Simulation summary

DFT-r2SCAN gives orthorhombic Ti3NbN4 (Pmm2) (remark: doubtful) a volume of 10.1 Å³/atom.
SCAN gives tetragonal PtPdNi2Si2 (P4mm) a DOS within ~0.2 eV of EF of 0.152 states/eV per atom.
MS-B86bl gives hexagonal CoPd5 (P-62m) (+0.75% isotropic strain within the (10-10) plane) a net magnetization of 0.67 μB per atom.
DFT-PBEsol gives BaSr2CaO4 (Cmmm) (-2.4% biaxial strain in the (001) plane, other dimensions held) a static k value of 21.3.
DFT-PBEsol gives orthorhombic Cu3TaS2Te2 (Cmm2) a shear modulus (VRH average) of 25.99 GPa, a polycrystalline Young's modulus (Hill) of 64.58 GPa, a ν_VRH of 0.242, a polycrystalline P-wave velocity of 3.471 km/s and a polycrystalline transverse sound velocity of 2.024 km/s.
DFT (LDA) predicts that rhombohedral Cu2WBr6 (R-3) (remark: doubtful: it includes the strain energy of another functional's geometry) has a ΔHf of -0.52 eV/atom.
DFT (LDA) predicts that AgInTe2 (I-42d) has a volume of 31.6 Å³/atom. Experiment gives it a volume of 33.02 Å³/atom (diffraction).
DFT-HSE06 predicts that monoclinic La2Y2PSbBi2 (P2/m) has a DOS within ~0.4 eV of EF of 0.113 states/eV per atom and an energy of mixing ΔE_mix (reference states: La4PSbBi2 and Y4PSbBi2, both in space group P2/m) of 23.16 meV atom⁻¹.
evGW@r²SCAN predicts that orthorhombic SrO2 (Cmcm) (uniaxial strain ∥ [001]: +1.5%) has a theoretical minimum vertical band gap of 6.813 eV.
DFT-PBEsol predicts that tetragonal Er2BiN2 (I4/mmm) has a net magnetization of 1.13 μB per atom.
r²SCANh gives trigonal In5AlSb5As (P3m1) a theoretical bandgap of 0.24 eV.
DFT-PBEsol predicts that cubic KPN2 (Fd-3m) has a B0 of 176 GPa.